Computed values

Ge7SiC8 (space group P3m1), (0001) plane strained biaxially by -0.8% | GFN1-xTB (tight binding) | volume: 13.0 Å^3/atom
HfNb3O8 (space group Immm), (010) plane strained biaxially by +3.6% | MACE-MPA-0 (machine-learned potential) | volume: 13.0 Å^3/atom
Mg2SnS4 (space group Pnma), +1.2% axial strain in the [010] direction | MACE-MPA-0 (machine-learned potential) | volume: 22.3 Å^3/atom
HfTi2Ta3N6 (space group Pmm2), -0.75% uniaxial strain along [001] | CHGNet 0.3.0 (machine-learned potential) | volume: 10.6 Å^3/atom
InGa2N3 (space group P3m1) | DFT-LDA | volume: 12.5 Å^3/atom
face-centered cubic Ir | PET-OMat-S (machine-learned potential) | volume: 14.5 Å^3/atom [observed: volume = 14.15 Å³/atom (diffraction)]
SiGe (space group R3m) | DFT-LDA | volume: 21.1 Å^3/atom
MgCdZn2S4 (space group P3m1), +0.75% uniaxial strain along [11-20] | SevenNet-l3i5 (machine-learned potential) | volume: 22.5 Å^3/atom
AuCoIn (space group P63/mmc) | GGA-PBEsol | volume: 15.7 Å^3/atom
LiCu3In2 (space group P-3m1) | MACE-MPA-0 (machine-learned potential) | volume: 18.7 Å^3/atom
ZrNiGe2Si2 (space group C2) | GGA-PBEsol | volume: 15.4 Å^3/atom
CaPbTi2O6 (space group I-42m) | GGA-PBE | volume: 12.0 Å^3/atom
TiMo5N6 (space group C2/m) | GGA-PBEsol | volume: 9.7 Å^3/atom
HfTiTaN3 (space group P-3m1), P-3m1 ordering, 0% unlike pairs | DFT-LDA | volume: 10.2 Å^3/atom
TbNiAs2 (space group P4/nmm) | GGA-PBE | volume: 18.5 Å^3/atom
Li8PbO6 (space group R-3), -0.8% axial strain in the [0001] direction | WC | volume: 9.5 Å^3/atom [observed: unstrained Li8PbO6 (R-3): volume = 9.24 Å³/atom (diffraction)]
SnGe (space group P63/mmc) | r²SCAN | volume: 24.1 Å^3/atom
Co2Pd2GeSi3 (space group Pm) | RPBE | volume: 14.0 Å^3/atom
K2HfWF12 (space group Cmmm) | DFT-LDA | volume: 15.7 Å^3/atom
Hf3AlC (space group Pm-3m) | GGA-PBEsol | volume: 17.4 Å^3/atom
Pd8PI (space group P-4), +2% axial strain in the [110] direction | GGA-PBE | volume: 16.6 Å^3/atom
Pd6SiGe2 (space group P-6) | GGA-PBE | volume: 15.2 Å^3/atom
Zr3SiO8 (space group P-4m2) | GGA-PBEsol | volume: 10.6 Å^3/atom
Cu6InSn (space group P4/mmm), +0.5% biaxial strain in the (001) plane | PBE+D3(BJ) | volume: 14.1 Å^3/atom